First-principles data

r²SCAN predicts that cubic LiTiCu$_2$ intermetallic in Fm$\bar{3}$m has a volume per atom of 13.2 Å3/atom.

r²SCAN predicts that CaHgO2 in P63/mmc has a magnetic moment of 0.00 μB per atom.

r2SCAN+U predicts that Li9Fe5O14 in P-1 has a maximum on-site magnetic moment of 3.86 μ_B, a magnetization of 0.00 T and a magnetic energy difference ΔE = E$_{other}$ − E$_{FM}$ (lowest-energy other order) of -18 meV per magnetic atom.

r2SCAN+U predicts that monoclinic Fe$_3$(PO$_4$)$_2$ in P2$_1$/c has a volume per atom of 13.4 Å3/atom. In experiments on it, the volume is 11.57 Å³/atom (diffraction).

PBE predicts that hexagonal Zr$_5$Sn$_3$ intermetallic in P6$_3$/mcm has a computed energy band gap of 0.00 eV. When Zr5Sn3 (P63/mcm) is measured, the band gap is 0 eV (a metal, no gap).

r2SCAN+U gives orthorhombic FeSb$_2$O$_3$F$_2$ in Cmcm (remark: the magnetic order is undecided) a magnetic moment of 0.50 μB per atom.

HSE06, on r2SCAN+rVV10's cells predicts that K2PdP2 in Cmcm has a HSE06 bandgap pressure coefficient dE_g/dP of -48.4 meV per GPa.

r²SCAN predicts that triclinic cesium copper oxide (Cs$_3$CuO$_3$) in P$\bar{1}$ (no spin) has a computed energy band gap of 1.36 eV.

r²SCAN gives triclinic potassium copper cobalt oxide (K$_3$CuCoO$_4$) in P$\bar{1}$ an enthalpy of formation of -1.29 eV per atom.

r2SCAN+rVV10 predicts that Tl2Cd2Te3 in Cmc21 has a magnetic moment of 0.00 μB per atom.

r2SCAN+U predicts that cubic lithium silver iron fluoride (LiAg$_2$FeF$_6$) in Fm$\bar{3}$m has a maximum on-site magnetic moment of 4.08 μ_B, a magnetization of 0.00 T and a magnetic energy difference ΔE = E$_{other}$ − E$_{FM}$ (lowest-energy other order) of -1 meV per magnetic atom.

r2SCAN+rVV10 gives tetragonal iron ruthenium silicide (FeRu$_4$Si$_3$) in I4$_1$/amd an enthalpy of formation of -0.57 eV per atom.

r²SCAN predicts that rhombohedral silver chromium sulfide (AgCrS$_2$) in R3m has an enthalpy of formation of -0.73 eV per atom.

r²SCAN predicts that NiAs-type NiBi in P63/mmc has a crystal density of 11.56 g/cm^3, an energy relative to competing phases of 24 meV per atom, an atomization energy per atom of 3.44 eV per atom and a total density of states (TDOS) at E$_F$ of 0.63 per eV per atom.

r²SCAN gives tetragonal niobium manganese silicide (Nb$_2$MnSi$_2$) in P4/mbm a crystal density of 6.58 g/cm^3, an atomization energy per atom of 5.70 eV per atom and a total density of states (TDOS) at E$_F$ of 0.237 per eV per atom.

r²SCAN predicts that orthorhombic silver barium tin telluride (Ag$_2$BaSnTe$_4$) in I222 has a crystal density of 5.87 g/cm^3, an atomization energy per atom of 3.17 eV per atom and a total density of states (TDOS) at E$_F$ of 0.02 per eV per atom.

r²SCAN predicts that tetragonal TiVIr$_3$Zn intermetallic in P4/nmm has a bulk modulus B of 251 GPa.

HSEsol gives BaAgSe2 in C2/m a magnetic moment of 0.00 μB per atom.

r2SCAN+rVV10 gives tetragonal thallium gold chloride (TlAuCl$_2$) in I4/mcm a magnetic moment of 0.00 μB per atom.

r²SCAN gives Co5Be4Si in P4/m an enthalpy of formation of -0.32 eV per atom.

r²SCAN predicts that orthorhombic manganese iron cobalt arsenide (MnFeCoAs) in Cmcm has a volume per atom of 13.6 Å3/atom.

r2SCAN+U gives RbPdCrF6 in Imma an enthalpy of formation of -2.54 eV per atom.

PBE predicts that tetragonal Fe$_2$Ga$_9$ intermetallic in I4/mmm has an enthalpy of formation of 0.00 eV per atom.

r2SCAN+rVV10 gives rhombohedral KGeF$_3$ in R$\bar{3}$m an enthalpy of formation of -2.62 eV per atom.